When triclinic H2TeO3 (space group P1, No. 1) is calculated with AM05, the me* is 0.87 m_0.

When tetragonal ordered HgSe0.5Te0.5 (space group P-4m2, No. 115) ([110]–[001] shear strain: +5.4%) is calculated with Stillinger-Weber (force field), the strain-induced change in total energy is 5.548 meV per atom and the τ is 1.065 GPa.

We ran GGA-PBEsol on monoclinic Co3NiC2 (space group Pm, No. 6) (biaxial ε∥ = -1.2%, (001) plane) and found that its length of lattice vector a is 4.241 Å, its b is 2.808 Å, its lattice parameter c is 4.440 Å, its ρ_calc is 8.153 g/cc, its mean NN distance is 1.865 Å and its min. Ni–1NN distance is 1.912 Å.

We ran optB86b-vdW on trigonal Mo3Si5C8 (space group P3m1, No. 156) (+2% (10-10) biaxial strain, out-of-plane dimension fixed) and found that its electronic density of states near the Fermi level (within about 0.4 eV) is 0.416 states/eV per atom.

When monoclinic AlSn (space group C2/m, No. 12) is calculated with GGA-PBE, the shortest Sn nearest-neighbor distance is 2.880 Å.

When Mg3SeTe2 (space group P3m1) is calculated with PET-OMat-S+D3(BJ) (machine-learned potential), the volume per atom is 30.5 Å^3/atom.

We ran rev-vdW-DF2 on MnPSe3 (space group R-3) (at 2 GPa) and found that its volumetric change is -6.055 %.

When orthorhombic HfFeH2 (space group Cmmm, No. 65) is calculated with GGA-PBE (remark: doubtful), the heat of formation is -0.17 eV/atom.

When B20 NiSi (space group P213) (-1.6% biaxial strain in the (001) plane) is calculated with DFT-LDA, the theoretical VBM–CBM gap is 0.00 eV. Experimentally, unstrained NiSi (Pnma) has a band gap of 0 eV (a metal, no gap).

We ran PW91 on WSe3 (space group P6/mmm) (remark: doubtful: it includes the strain energy of another functional's geometry) and found that its heat of formation is 0.14 eV/atom.

We ran PBE0@PBE on InAlP2 (space group P3m1) and found that its theoretical VBM–CBM gap is 2.81 eV. As measured, Al0.5In0.5P (alloy, F-43m) has a smallest direct gap of 2.61 eV (film, 6e+17 carriers per cm³, p-type cladding layer in laser structure, photoreflectance).

When Al2S3 (space group Cc) is calculated with r²SCAN+rVV10, the harmonic mean of the directional hole effective masses is 1.418 m_0.

We ran SCAN on Ti2MoIr (space group Fm-3m) and found that its electronic density of states near the Fermi level (within about 0.2 eV) is 0.766 states/eV per atom and its Fermi-surface average of vF is 4.093 10⁵ m/s.

When cubic GeTe (space group Fm-3m) is calculated with GGA-PBE (remark: doubtful: it includes the strain energy of another functional's geometry), the heat of formation is -0.06 eV/atom. In experiments on GeTe (R3m), the formation enthalpy is -49.6 kJ/mol, or -0.257 eV per atom (at 298 K).

We ran MACE-MPA-0 (machine-learned potential) on rhombohedral K4BiNbCl12 (space group R-3m, No. 166) and found that its volume per atom is 33.7 Å^3/atom.

When monoclinic ordered NiGe0.5Si0.5 (space group P2_1/m, No. 11) is calculated with GGA-PBEsol, the electronic density of states near the Fermi level (within about 0.2 eV) is 0.290 states/eV per atom.